{"compound": "L21 MnFe2Ge", "method": "LDA", "magnetic moment per atom [μ_B/atom]": 0.75, "lab value": "MnFe2Ge (alloy, P63/mmc): saturation moment per atom 1.375 μB (saturation magnetization)"}